{"compound": "Rh2PtNiAl4", "space_group": "R-3m", "system": "+3% shear strain between [1-100] and [0001]", "method": "HSEsol", "electronic density of states near the Fermi level (within about 0.2 eV) [states/eV per atom]": 0.320, "total energy per atom referenced to zero strain [meV atom⁻¹]": -4.042, "stress in shear [GPa]": -1.917}
{"compound": "LaYGaZn", "space_group": "F-43m", "method": "DFT-r2SCAN", "enthalpy of formation [eV per atom]": -0.51}
{"compound": "MgCd2ZnTe4", "space_group": "R3m", "method": "DFT-r2SCAN", "ρ_calc [g/cm³]": 5.158, "avg. NN distance r_NN [Å]": 2.755, "a-axis lattice constant [Å]": 4.540, "length of lattice vector c [Å]": 44.63, "mean bond length between the Cd site and its 4 nearest neighbours [Å]": 2.817}
{"compound": "Sr2ZnGa3Al4", "space_group": "P-4m2", "method": "PET-OMAD-S (machine-learned potential)", "cell volume per atom [Å^3/atom]": 20.5}
{"compound": "Fe2Pd3Ni", "space_group": "C2/m", "method": "EAM (force field)", "incompressibility [GPa]": 173}
{"compound": "W2Mo2Si7Ge", "space_group": "I4mm", "system": "at 4.5 GPa", "method": "HISS+SOC", "electronic density of states near the Fermi level (within about 0.4 eV) [states/eV per atom]": 0.055}
{"compound": "SrSc2HfO6", "space_group": "R-3", "method": "BLYP", "theoretical energy band gap [eV]": 4.41}
{"compound": "NbPS", "space_group": "Immm", "method": "DFT-r2SCAN", "enthalpy of formation [eV per atom]": -0.98}
{"compound": "In6P4SbAs", "space_group": "Cm", "system": "+3% biaxial strain in the (010) plane", "method": "DFT-r2SCAN", "total energy per atom referenced to zero strain [meV atom⁻¹]": 17.94, "direction-averaged in-plane stress σ_ip (positive for tension) [GPa]": 3.380}
{"compound": "D03 Fe3Al", "system": "+2.4% biaxial strain in the (111) plane", "method": "PET-OMat-S (machine-learned potential)", "min. optical phonon freq. at Γ (imag. as negative) [cm-1]": 177.4}
{"compound": "CsMgAgSe2", "space_group": "Cmme", "method": "optPBE-vdW", "electron effective mass m* [m_e]": 0.32}
{"compound": "ScBiO4", "space_group": "C2/c", "method": "DFT-PBEsol", "directional harmonic mean hole mass ⟨1/m_h*⟩⁻¹ [m_e]": 2.493, "polycrystalline shear modulus in the Voigt-Reuss-Hill approximation [GPa]": 52.66, "Hill-averaged Young's modulus [GPa]": 139.3, "VRH Poisson's ratio": 0.323, "longitudinal wave velocity of the polycrystalline aggregate [km s⁻¹]": 5.200}
{"compound": "CoNiAg4", "space_group": "P4/mmm", "system": "on the lattice of CoNiCu4", "method": "DFT-r2SCAN", "min. optical phonon freq. at Γ (imag. as negative) [cm-1]": 106.8}
{"compound": "LiHfPtTl", "space_group": "F-43m", "method": "LAK", "cell volume per atom [Å^3/atom]": 17.9}
{"compound": "Sn7S5Se2", "space_group": "R-3m", "system": "on the lattice of Pb7S5Se2", "method": "DFT-r2SCAN", "theoretical energy band gap [eV]": 0.00}
{"compound": "SrMgSbH", "space_group": "P3m1", "method": "DFT (LDA)", "cell volume per atom [Å^3/atom]": 21.7}
{"compound": "Sr3Ca3CoCu2Al3", "space_group": "Cm", "method": "rVV10", "electronic density of states near the Fermi level (within about 0.4 eV) [states/eV per atom]": 0.911}
{"compound": "Ca5Se4Te", "space_group": "Immm", "method": "GW (G0W0 from HSE06)", "theoretical minimum direct band gap [eV]": 3.576}
{"compound": "FrCuS", "space_group": "Cmcm", "method": "DFT-r2SCAN", "remark": "without LO-TO splitting", "top zone-centre optical mode [cm-1]": 421}
{"compound": "zinc blende MgTe", "method": "DFT (LDA)", "cell volume per atom [Å^3/atom]": 32.2, "measured": "MgTe (P63mc): volume 33.00 Å³/atom (diffraction)"}
{"compound": "Ta2CuPdAl2", "space_group": "C2/m", "method": "mBEEF", "cell volume per atom [Å^3/atom]": 14.6}
{"compound": "CdZrO3", "space_group": "Pnma", "system": "on the lattice of CaZrO3", "method": "G0W0+BSE", "RI at 589 nm (incl. excitons)": 2.307}
{"compound": "orthorhombic CsPbBr3", "space_group": "Pnma", "system": "-2.4% uniaxial strain along [100]", "method": "r2SCANh+SOC", "theoretical minimum direct band gap [eV]": 3.388}
{"compound": "Sc7In", "space_group": "Fm-3m", "method": "PET-OMAD-S (machine-learned potential)", "remark": "without LO-TO splitting", "top zone-centre optical mode [cm-1]": 215}
{"compound": "TiTaW4", "space_group": "Cmmm", "method": "DFT-PBEsol", "remark": "without LO-TO splitting", "top zone-centre optical mode [cm-1]": 267}
{"compound": "ScSn2TaO6", "space_group": "Amm2", "method": "MS1", "directional harmonic mean hole mass ⟨1/m_h*⟩⁻¹ [m_e]": 0.602}
{"compound": "Nb3TiC4", "space_group": "Cmmm", "method": "DFT-HSE06", "min. optical phonon freq. at Γ (imag. as negative) [cm-1]": 142.0}
{"compound": "B2NP", "space_group": "P-4m2", "system": "+1.6% biaxial strain in the (001) plane", "method": "LAK", "cell volume per atom [Å^3/atom]": 9.1}
{"compound": "V4SiSe8", "space_group": "F-43m", "method": "DFT-HSE06", "total magnetic moment per atom [μB/atom]": 0.36}
{"compound": "MgY2F8", "space_group": "C2/m", "method": "SevenNet-0 (machine-learned potential)", "min. optical phonon freq. at Γ (imag. as negative) [cm-1]": 104.6}
{"compound": "Sr2Zn3", "space_group": "P-3m1", "method": "DFT-HSE06", "theoretical energy band gap [eV]": 0.00}
{"compound": "Sn2Ge3C", "space_group": "Cm", "method": "DFT-PBEsol", "min. optical phonon freq. at Γ (imag. as negative) [cm-1]": 54.75}